| Formula | Symmetry | Method | Cell volume per atom [A^3/atom] | measured |
|---|---|---|---|---|
| CdCl<sub>2</sub> | P-4m2 | PBE+D3(BJ) | 28.5 | CdCl2 (R-3m): volume 24.94 Å³/atom (diffraction) |